Simulation summary

With PBE, we obtain for Ti2SiGe3 in Cm a volume per atom of 18.1 Å³ per atom.
Measurements on Ge (Fd-3m) at ambient pressure find a volume of 22.64 Å³/atom (298 K, diffraction). Calculations on diamond-cubic Ge in Fd-3m (at 3 GPa) with PBE yield a volume per atom of 22.8 Å³ per atom.